DFT results

## Ta3PdZn2 intermetallic in P4/mmm, tetragonal
r2SCAN+D3(BJ)-ATM results
electronic density of states near the Fermi level (within about 0.4 eV): 0.798 states/eV per atom

## iron palladium nitride (Fe3PdN) in Pm-3m, cubic
PET-OMat-S (machine-learned potential) results
E_form: -0.1 eV per atom

## H2HgNCl in Pmma, orthorhombic, -1% uniaxial strain along [010]
r2SCAN+rVV10 results
strain-induced change in total energy: 0.100 meV atom⁻¹
stress along the uniaxial loading direction (positive for tension): -0.170 GPa

## V2CrCo6Al3 in Immm
r2SCAN results
mean atomic volume: 12 Å³/atom

## Pd3Pt5 intermetallic in Amm2, orthorhombic
EAM (force field) results
θ_D^el: 251.9 K

## Sc3Ru3BP2 in P-62m, hexagonal
PBEsol results
C33: 252.4 GPa
C44: 135.8 GPa
Poisson's ratio (Voigt–Reuss–Hill average): 0.245
polycrystalline longitudinal sound velocity: 7.131 km/s
S-wave velocity of the polycrystalline material: 4.142 km/s
θ_D^el: 571.3 K

## yttrium gallium nitride (Y3GaN) in Pm-3m, cubic
vdW-DF2 results
remark: without LO-TO splitting
highest-frequency Γ mode without LO–TO splitting: 398 1/cm

## wurtzite ZnSe in P63mc, +2% biaxial strain in the (11-20) plane
r2SCAN results
mean κ_lat (T = 300 K): 14.09 W m⁻¹ K⁻¹
phonon thermal conductivity κ_ph in the plane normal to c at room temperature: 13.83 W m⁻¹ K⁻¹
c-axis component of the lattice thermal conductivity tensor at room temperature: 14.61 W m⁻¹ K⁻¹
average lattice thermal conductivity of the isotopically pure crystal at room temperature: 15.01 W m⁻¹ K⁻¹
experiment: unstrained ZnSe (F-43m): thermal conductivity 18 W/(m K) (300 K, CVD material); unstrained ZnSe (cubic, F-43m): thermal conductivity 18 W/(m K) (single crystal)

## ordered In0.5Ga0.5P0.75As0.25 in P-4m2, tetragonal
PET-OMAD-S (machine-learned potential) results
remark: without LO-TO splitting
highest-frequency Γ mode without LO–TO splitting: 340 1/cm

## sodium beryllium antimonide (NaBeSb) in P63/mmc, hexagonal
r2SCAN results
mean atomic volume: 23 Å³/atom
experiment: volume 23.10 Å³/atom (diffraction)

## ordered Al0.25Ga0.75P0.5Sb0.5 in C2, monoclinic, -3% biaxial strain in the (100) plane, other dimensions held
r2SCAN results
min. optical phonon freq. at Γ (imag. as negative): 71.64 1/cm
⟨ε_∞⟩: 10.94
directionally averaged long-wavelength refractive index: 3.308

## KTlH2F4 in I422, tetragonal
vdW-DF2 results
computed bandgap energy: 4.6 eV